First-principles data

vdW-DF-cx predicts that the (11-20) 3R-copper indium oxide surface (8.4 Å film) (remark: doubtful: it includes the strain energy of another functional's geometry) has a surface formation energy of 1.20 J/m^2.
LDA gives a two-dimensional crystal of TaHfS2Te2 (P2/m) (2 layers) an average DOS within approximately ±0.2 eV of the Fermi level of 0.512 states/eV per atom.
PET-OMat-S (machine-learned potential) gives the (110) surface of AuCuAl4 (Cmme) (11.0 Å film) a surface formation energy of 0.82 J/m^2.
PET-OMat-S (machine-learned potential) predicts that neutral N_i in Al4RhIr (I4/mmm) (24-atom cell, from the pure elements) has an E_form of -0.98 eV.
PBEsol+D3(BJ) predicts that a sheet of SnSSe (C2/m) (1 layer) has a calculated band gap of 0.92 eV. Experiment gives SnSSe (alloy, P-3m1) a band gap of 1.59 eV (nanostructure, diffuse reflectance).
PBE+D3(BJ) gives a two-dimensional crystal of MoWSSe3 (Pmn2_1) (1 layer) a cleavage energy of 0.57 J/m^2.
r2SCAN predicts that a neutral Ti vacancy (site 1 of 3) in Ti5NbRu6 (I4/mmm) (24-atom cell) (remark: doubtful) has an average DOS within approximately ±0.4 eV of the Fermi level of 0.323 states/eV per atom.
PW91 gives neutral Li_i in Ge2Si3C3Sn2 (P3m1) (30-atom cell, from the pure elements) (remark: doubtful: it includes the strain energy of another functional's geometry) an E_form of 0.77 eV.